| crystal | symmetry | system | method | remark | result | measured |
|---|---|---|---|---|---|---|
| Sr3Al2Ge4 | C2/m | Tl substituting for Al, 1 in 6 | r2SCAN | - | cell parameter a 12.79 angstrom; length of lattice vector b 4.196 angstrom; lattice parameter c 8.997 angstrom; average distance from the dopant site to its 4 nearest neighbors 2.779 angstrom; volume change per atom 1.964 % | - |
| wurtzite boron phosphide | P6₃mc, #186 | bromine-on-phosphorus substitution, doped with 6.25% bromine | r2SCAN | doubtful: the cell's symmetry or starting geometry may have kept it from a lower structure | cell parameter a 3.239 angstrom; lattice parameter c 5.306 angstrom; average distance from the dopant site to its 4 nearest neighbors 2.305 angstrom; volume change per atom 2.972 % | - |
| MnSnSe₄ | C2/m, #12 | - | r2SCAN+rVV10 | - | cell parameter a 13.34 angstrom; length of lattice vector b 3.723 angstrom; lattice parameter c 6.446 angstrom; calculated density 5.701 g/cc; mean nearest-neighbor separation 2.547 angstrom; angle between the a and c axes of the conventional cell 117.0 degrees | - |
| VCr | Imma, #74 | - | r2SCAN | - | cell parameter a 2.893 angstrom; length of lattice vector b 4.022 angstrom; lattice parameter c 8.359 angstrom; calculated density 7.030 g/cc; mean nearest-neighbor separation 2.467 angstrom; minimum distance between any two atoms 2.455 angstrom | - |
| HgZnSTe | P63mc | Se substituting for Te, 1 in 8 | r2SCAN | - | cell parameter a 4.246 angstrom; lattice parameter c 13.76 angstrom; average distance from the dopant site to its 4 nearest neighbors 2.549 angstrom; volume change per atom -1.351 % | - |
| LaGa2Si2 | P-3m1 | Sb substituting for Si, 1 in 18 | r2SCAN | - | cell parameter a 4.324 angstrom; lattice parameter c 6.829 angstrom; average distance from the dopant site to its 4 nearest neighbors 2.759 angstrom; volume change per atom 1.489 % | - |
| W₅Mo | C2/m, #12 | - | r2SCAN | - | cell parameter a 10.00 angstrom; length of lattice vector b 3.167 angstrom; lattice parameter c 6.336 angstrom; calculated density 17.70 g/cc; mean nearest-neighbor separation 2.740 angstrom; angle between the a and c axes of the conventional cell 108.5 degrees | - |
| orthorhombic SiSe2 | Ibam | Li substituting for Si, 1 in 12 | r2SCAN+D3(BJ) | - | cell parameter a 5.538 angstrom; length of lattice vector b 10.19 angstrom; lattice parameter c 5.855 angstrom; average distance from the dopant site to its 4 nearest neighbors 2.523 angstrom; volume change per atom -1.761 % | - |
| EuCuGa₃ | I4mm, #107 | - | PBEsol | not the ground state | cell parameter a 4.172 angstrom; lattice parameter c 10.45 angstrom; calculated density 7.756 g/cc; mean nearest-neighbor separation 2.545 angstrom; minimum distance between any two atoms 2.366 angstrom | a = 4.259, c = 10.69 Å (293 K, diffraction) |
| MnFeIr₂Co₂Ga₂ | P4̄m2, #115 | - | PBEsol | - | cell parameter a 4.142 angstrom; lattice parameter c 5.841 angstrom | - |
| Hf₃ZrN₃ | R3m, #160 | - | r2SCAN | - | cell parameter a 3.205 angstrom; lattice parameter c 31.64 angstrom | - |
| NbW₃S₇Se | P3m1, #156 | - | r2SCAN+D3(BJ) | - | cell parameter a 3.224 angstrom; lattice parameter c 24.71 angstrom | - |
| BaAl₄ | I4/mmm, #139 | potassium-on-barium substitution, doped with 11.1% potassium | r2SCAN | - | cell parameter a 4.545 angstrom; lattice parameter c 11.36 angstrom; average distance from the dopant site to its 16 nearest neighbors 3.548 angstrom; volume change per atom -0.376 % | - |
| WMoGeSi3 | P4mm | Ga substituting for Si (next to 4 Ge, 1 Mo, 1 Si and 4 W), 1 in 12 | r2SCAN | - | cell parameter a 3.237 angstrom; lattice parameter c 7.969 angstrom; average distance from the dopant site to its 10 nearest neighbors 2.678 angstrom; volume change per atom 0.696 % | - |
| LaNi₄Cu | P6̄m2, #187 | gold-on-copper substitution, 1 of 6 replaced | r2SCAN | - | cell parameter a 5.028 angstrom; lattice parameter c 3.956 angstrom; average distance from the dopant site to its 6 nearest neighbors 2.535 angstrom; volume change per atom 1.588 % | - |
| barium bismuthate | P1̄, #2 | lead-on-bismuth substitution (site 2 of 2), 1 of 6 replaced | PBEsol | - | cell parameter a 6.109 angstrom; length of lattice vector b 6.112 angstrom; lattice parameter c 6.124 angstrom; average distance from the dopant site to its 6 nearest neighbors 2.187 angstrom; volume change per atom -0.741 % | - |
| Ti₅Al₂CN₂ | R3̄m, #166 | - | r2SCAN | - | cell parameter a 3.017 angstrom; lattice parameter c 48.16 angstrom | - |
| VPd2 | Immm | - | PBEsol | - | cell parameter a 2.700 angstrom; length of lattice vector b 3.760 angstrom; lattice parameter c 8.186 angstrom; calculated density 10.54 g/cc; mean nearest-neighbor separation 2.663 angstrom; minimum distance between any two atoms 2.659 angstrom | a = 2.75, b = 3.751, c = 8.25 Å (diffraction, on the paper's own axes) |
| D1a WNi₄ | - | molybdenum-on-tungsten substitution, doped with 16.7% molybdenum | r2SCAN | - | cell parameter a 5.683 angstrom; lattice parameter c 3.514 angstrom; average distance from the dopant site to its 12 nearest neighbors 2.526 angstrom; volume change per atom -0.045 % | - |
| WMoAl₂N₄ | P3m1, #156 | - | r2SCAN | - | cell parameter a 3.025 angstrom; lattice parameter c 11.23 angstrom | - |
| ordered CdS₀.₆Se₀.₄ | Immm, #71 | phosphorus-on-sulfur substitution (site 1 of 2), 1 of 9 replaced | r2SCAN | - | cell parameter a 3.912 angstrom; length of lattice vector b 5.566 angstrom; lattice parameter c 19.62 angstrom; average distance from the dopant site to its 6 nearest neighbors 2.695 angstrom; volume change per atom 0.066 % | - |
| AgHS | Aem2, #39 | chlorine-on-sulfur substitution, 1 of 8 replaced | rVV10 | - | cell parameter a 4.204 angstrom; length of lattice vector b 8.528 angstrom; lattice parameter c 6.183 angstrom; mean dopant–nearest-neighbour distance 2.333 angstrom; volume change per atom -1.981 % | - |
| GeBi₂Te₄ | R3̄m, #166 | palladium-on-germanium substitution, 1 of 4 replaced | r2SCAN+rVV10 | - | cell parameter a 4.312 angstrom; lattice parameter c 41.79 angstrom; average distance from the dopant site to its 6 nearest neighbors 2.859 angstrom; volume change per atom -1.487 % | - |
| MoCu₂Al₆ | P3̄m1, #164 | iron-on-molybdenum substitution, 1 of 4 replaced | r2SCAN | - | cell parameter a 3.985 angstrom; lattice parameter c 10.74 angstrom; average distance from the dopant site to its 8 nearest neighbors 2.610 angstrom; volume change per atom -0.203 % | - |